Computed values

Au_Si in 2H-SiC [P63mc] (4.17% Au-doped) was studied in r²SCAN, where its calculated widest gap near the Fermi level equals 1.517 eV and its calculated gap between filled and empty levels equals 0.540 eV. Experimentally, undoped SiC (2H, P63mc) has a band gap of 3.2 eV.
Within HSE06, Fr2PdBr6 [Fm-3m] is found to have a calculated widest gap near the Fermi level of 1.919 eV and a calculated gap between filled and empty levels of 1.919 eV.
Ga_Tl in AuTlBr4 [C2/m] (12.5% Ga-doped) was studied in LDA, where its calculated widest gap near the Fermi level equals 0.552 eV and its calculated gap between filled and empty levels equals 0.552 eV.
Within HSE06, neutral V_O in LaScO3 [P-6m2] (supercell size: 45 atoms) (remark: doubtful: the moment doesn't fit the electron count, so bands are partly filled on this k-mesh) is found to have a calculated widest gap near the Fermi level of 2.515 eV, a calculated gap between filled and empty levels of 0.000 eV, a net spin moment of the cell of 1 μB and a largest spin moment on one atom of 0.047 μB. In the lab, undoped LaScO3 (Pnma) shows a band gap of 6.0 eV (onset of optical conductivity).
A neutral O vacancy (site 4 of 4) in α-NbO2 [I41/a] (48-atom cell) was studied in HSE06, where its calculated widest gap near the Fermi level equals 0.962 eV and its calculated gap between filled and empty levels equals 0.962 eV. Experimentally, undoped NbO2 (I41/a) has a band gap of 0.88 eV.
Within HSE06, Sr_Ca in brownmillerite-type Ca2Al2O5 (1 out of 8) is found to have a calculated widest gap near the Fermi level of 5.227 eV and a calculated gap between filled and empty levels of 5.227 eV.
Within HSE06, neutral V_La in LaAlGeO5 [C2/c] (supercell size: 32 atoms) is found to have a calculated widest gap near the Fermi level of 3.364 eV, a calculated gap between filled and empty levels of 2.027 eV, a net spin moment of the cell of 3 μB and a largest spin moment on one atom of 0.756 μB.
La2LuScO6 [P-6m2] was studied in DD-r2SCANH, where its calculated widest gap near the Fermi level equals 5.921 eV and its calculated gap between filled and empty levels equals 5.921 eV.